First-principles data

[GGA-PBEsol] SrZrO3 (space group Pnma), +2.4% uniaxial strain along [100]: volume = 13.8 Å³ per atom; vs observed: unstrained SrZrO3 (Pnma): volume 13.79 Å³/atom (diffraction)
[GGA-PBEsol] N-Nb2O5, +1% biaxial strain parallel to (001): volume = 14.3 Å³ per atom; vs observed: unstrained Nb2O5 (C2/c): volume 11.91 Å³/atom (diffraction)
[r²SCAN] SiSe2 (space group C2): volume = 32.9 Å³ per atom; vs observed: SiSe2 (Ibam): volume 28.28 Å³/atom (diffraction)
[r²SCAN] Fr2Cu2Br3Cl3 (space group R-3m): volume = 26.8 Å³ per atom